Computed values

## NpCuPO in P4/nmm
DFT (PBEsol) results
lattice parameter a: 3.718 angstrom
lattice parameter c: 8.058 angstrom
experimental value: a = 3.773 Å (single crystal, 100 K, single-crystal X-ray diffraction)

## B6ScV2 (10-10) in P6/mmm, film 4.5 angstroms in thickness
hybrid DFT (HSE06) results
density of states within about 0.2 eV of the Fermi energy: 0.359 states/eV per atom

## CrIn7Ni8 in Fd-3m, two solute atoms far from each other
DFT (PBEsol) results
density of states within about 0.4 eV of the Fermi energy: 0.571 states/eV per atom
spin polarisation in the vicinity of the Fermi level: 2.87 %
net spin magnetic moment per cell: 8.306 μB
maximum site-projected spin moment: 3.219 μB

## CNSc3Sn in P-3m1, neutral Sc vacancy (next to 6 N), 36 atoms per supercell, pure elements as reference
DFT (r2SCAN) results
remark: doubtful
E_form: 4.1 eV

## Pb2CdO2I2 in C2/m
MACE-MPA-0 (machine-learned potential) results
remark: doubtful: it includes the strain energy of another functional's geometry
formation energy: -1.1 eV atom⁻¹

## TaB in Cmcm, Cl substituting for B, 25% Cl
hybrid DFT (HSE06) results
density of states within about 0.4 eV of the Fermi energy: 0.261 states/eV per atom

## As2Ga5N2P in Cm, neutral As vacancy (site 2 of 2), 30 atoms per supercell, pure elements as reference
DFT (r2SCAN) results
E_form: 1.8 eV

## C15 Cr2Ta
LAK results
density of states within about 0.4 eV of the Fermi energy: 0.868 states/eV per atom

## BaBiGePt2 (010) in P2_1/m, film 7.0 angstroms in thickness
DFT (r2SCAN) results
WF: 3.5 eV

## KO3Ru (10-11) in R-3m, film 4.5 angstroms in thickness
AM05 results
remark: doubtful: it includes the strain energy of another functional's geometry
surface energy σ: 0.5 J m-2

## CdCsLiTe2 in I-4m2
DFT (LDA) results
orientationally averaged effective hole mass (harmonic average): 0.360 m_0

## Al2CNOSc in R-3m, Lu at the Sc position (next to 6 C), 1/6 substitution
r2SCAN+rVV10 results
remark: doubtful: it includes the strain energy of another functional's geometry
substitution energy E_sub: 0.4 eV